DFT results

manganese(II) telluride [P6₃/mmc], under 3 GPa pressure
functional: r²SCAN
density of states within about 0.2 eV of the Fermi energy: 0.441 states/eV per atom
mean carrier speed at the Fermi energy: 5.719 10⁵ m/s
spin polarisation of the electronic states near the Fermi level: 29.58 %
maximum local spin moment: 4.102 μ_B
expt.: MnTe (hexagonal NiAs type, P63/mmc) at ambient pressure: ordered moment 4.8 μB (for Mn, neutron diffraction)

C₂NbTa [P4/mmm]
functional: GGA-PBE
remark: doubtful
density of states within about 0.2 eV of the Fermi energy: 0.345 states/eV per atom

Pt2Au2CdGe [P-6m2]
functional: GGA-PBE
density of states within about 0.2 eV of the Fermi energy: 0.397 states/eV per atom

YCuOTe [P3m1]
functional: GGA-PBEsol
density of states within about 0.2 eV of the Fermi energy: 0.212 states/eV per atom
mean carrier speed at the Fermi energy: 3.152 10⁵ m/s

CCo₂FeSn [P4/mmm], (001) biaxial strain, ε∥ = +1.5%, ε⊥ = 0
functional: GGA-PBE
density of states within about 0.2 eV of the Fermi energy: 0.665 states/eV per atom
maximum local spin moment: 1.472 μ_B
total energy per atom referenced to zero strain: 7.805 meV/atom
direction-averaged in-plane stress σip (positive for tension): 6.729 GPa

AlPPb₂S₆ [Fm-3m]
functional: GGA-PBE
density of states within about 0.2 eV of the Fermi energy: 0.576 states/eV per atom

rock-salt yttrium monoselenide
functional: GGA-PBEsol
density of states within about 0.2 eV of the Fermi energy: 0.495 states/eV per atom
mean carrier speed at the Fermi energy: 8.501 10⁵ m/s
melting point: 2305 K
expt.: melting point 2390 K (polycrystal, visual polythermal analysis)

β-lithium aluminide [Fd-3m]
functional: AM05
density of states within about 0.2 eV of the Fermi energy: 0.188 states/eV per atom
mean carrier speed at the Fermi energy: 5.407 10⁵ m/s

B1 silicon carbide
functional: r2SCAN+D4
density of states within about 0.2 eV of the Fermi energy: 0.099 states/eV per atom

Co₂Ge₃Ni₂Si [Pm], -2% axial strain in the [010] direction
functional: GGA-PBE
density of states within about 0.2 eV of the Fermi energy: 0.384 states/eV per atom

In5PdSn2 [Pmm2]
functional: GGA-PBEsol
density of states within about 0.2 eV of the Fermi energy: 0.430 states/eV per atom

BaCl₂O₂Sn [P4mm]
functional: GGA-PBEsol
remark: doubtful
density of states within about 0.2 eV of the Fermi energy: 0.092 states/eV per atom

GeSiTaTi [Pmmm], (001) biaxial strain, ε∥ = +2%, ε⊥ = 0
functional: r²SCAN
density of states within about 0.2 eV of the Fermi energy: 0.444 states/eV per atom
total energy per atom referenced to zero strain: 11.73 meV/atom
direction-averaged in-plane stress σip (positive for tension): 5.877 GPa

CGeSi₂ [P3m1], +2% biaxial strain parallel to (10-10)
functional: GFN1-xTB (tight binding)
density of states within about 0.2 eV of the Fermi energy: 0.063 states/eV per atom
total energy per atom referenced to zero strain: 9.800 meV/atom
direction-averaged in-plane stress σip (positive for tension): 4.574 GPa

Ta [Im-3m]
functional: SCAN
density of states within about 0.2 eV of the Fermi energy: 1.293 states/eV per atom
mean carrier speed at the Fermi energy: 6.262 10⁵ m/s

cubic Laves phase Al₂Sc
functional: GGA-PBEsol
density of states within about 0.2 eV of the Fermi energy: 0.616 states/eV per atom

alpha-tin, +1% biaxial strain parallel to (111)
functional: RPBE
density of states within about 0.2 eV of the Fermi energy: 0.046 states/eV per atom

L10 titanium aluminide, under 6 GPa pressure
functional: GGA-PBE
density of states within about 0.2 eV of the Fermi energy: 0.877 states/eV per atom
mean carrier speed at the Fermi energy: 3.756 10⁵ m/s

ferrous sulfide, freestanding sheet, uniaxial strain εyy = -1.5%, y in-plane and ⊥ shortest lattice vector
functional: r²SCAN
density of states within about 0.2 eV of the Fermi energy: 0.457 states/eV per atom

aluminum [Fm-3m]
functional: GGA-PBE
density of states within about 0.2 eV of the Fermi energy: 0.389 states/eV per atom
mean carrier speed at the Fermi energy: 14.97 10⁵ m/s
Hill-averaged shear modulus GH: 32.06 GPa
Young's modulus E in the Hill approximation: 84.62 GPa
single-crystal elastic constant C11: 114.6 GPa
single-crystal elastic constant C12: 60.03 GPa
expt.: shear modulus 27 GPa (fcc), Young's modulus 72 GPa (fcc, 298 K), C11 108.2 GPa (fcc), C12 61 GPa (face-centred cubic, literature experiment)

rutile TaO2 [P42/mnm]
functional: RPBE
density of states within about 0.2 eV of the Fermi energy: 0.406 states/eV per atom

MoCoNiSi3 [R3m], -0.8% biaxial strain in the (0001) plane
functional: GGA-PBE
density of states within about 0.2 eV of the Fermi energy: 0.588 states/eV per atom

HfNbSe₂Te₂, freestanding sheet
functional: GGA-PBE
density of states within about 0.2 eV of the Fermi energy: 0.500 states/eV per atom

FeAl [Pm-3m], -1% uniaxial strain along [001]
functional: RPBE
density of states within about 0.2 eV of the Fermi energy: 1.150 states/eV per atom
mean carrier speed at the Fermi energy: 2.933 10⁵ m/s
spin polarisation of the electronic states near the Fermi level: -78.09 %
maximum local spin moment: 0.769 μ_B
total energy per atom referenced to zero strain: 0.539 meV/atom
applied uniaxial stress (σ > 0 for tension): -1.391 GPa
expt.: unstrained FeAl (Pm-3m): ordered moment 0 μB (for Fe)

Co₂FeNi₂Ru [Pm], -1% axial strain in the [010] direction
functional: GGA-PBE
density of states within about 0.2 eV of the Fermi energy: 1.325 states/eV per atom
spin polarisation of the electronic states near the Fermi level: -27.58 %
maximum local spin moment: 2.372 μ_B
total energy per atom referenced to zero strain: 1.064 meV/atom
applied uniaxial stress (σ > 0 for tension): -2.927 GPa

GaMnNi₂ [Fm-3m], +1% biaxial strain parallel to (001)
functional: GGA-PBE
density of states within about 0.2 eV of the Fermi energy: 0.693 states/eV per atom
mean carrier speed at the Fermi energy: 4.159 10⁵ m/s
spin polarisation of the electronic states near the Fermi level: -33.13 %
maximum local spin moment: 3.302 μ_B
total energy per atom referenced to zero strain: -0.002 meV/atom
direction-averaged in-plane stress σip (positive for tension): 0.057 GPa
expt.: unstrained GaMnNi2 (L2_1 austenite, Fm-3m): ordered moment 3.84 μB (for Mn, neutron diffraction)

B2 CaPd
functional: r²SCAN
density of states within about 0.2 eV of the Fermi energy: 0.349 states/eV per atom

LaNbS₄ [Cm], under 2 GPa pressure
functional: PBE+D3(BJ)
density of states within about 0.2 eV of the Fermi energy: 0.542 states/eV per atom

TiNbCN [P4/mmm]
functional: GGA-PBEsol
density of states within about 0.2 eV of the Fermi energy: 0.375 states/eV per atom
mean carrier speed at the Fermi energy: 7.265 10⁵ m/s
Hill-averaged shear modulus GH: 204.0 GPa
Young's modulus E in the Hill approximation: 501.1 GPa
single-crystal elastic constant C11: 567.5 GPa
single-crystal elastic constant C12: 229.6 GPa
expt.: TiNbCN (alloy, Fm-3m): Young's modulus 460 GPa (sound velocity)

Ag₂AlCu [P3m1], -0.8% axial strain in the [11-20] direction
functional: GGA-PBEsol
density of states within about 0.2 eV of the Fermi energy: 0.202 states/eV per atom
total energy per atom referenced to zero strain: 0.474 meV/atom
applied uniaxial stress (σ > 0 for tension): -1.131 GPa

Al₂Cu₃Ni₂ [R3m], -2% biaxial strain parallel to (0001)
functional: GGA-PBEsol
density of states within about 0.2 eV of the Fermi energy: 0.488 states/eV per atom
total energy per atom referenced to zero strain: 10.65 meV/atom

PtSeTe [P3m1], +2.4% axial strain along [11-20] at fixed cross-section
functional: GGA-PBEsol
density of states within about 0.2 eV of the Fermi energy: 0.333 states/eV per atom
total energy per atom referenced to zero strain: 6.587 meV/atom
applied uniaxial stress (σ > 0 for tension): 4.024 GPa